tetragonal SrMg2Cu2 [I4/mmm] by DFT-HSE06 (remark: without LO-TO splitting) → maximum zone-center phonon frequency (no LO-TO splitting) 243 cm^-1
orthorhombic Ca3PCl3 [Cmmm] by DFT-PBEsol → mean atomic volume 25.4 Å³/atom; vs experiment: Ca3PCl3 (Pm-3m): volume = 26.22 Å³/atom (diffraction)
RbKBaSrI6 [R3] by SCAN+rVV10 → electron effective mass m* 0.36 m_0
tetragonal Pt3Ni2Au [P4/mmm] by EAM (force field) → incompressibility 203 GPa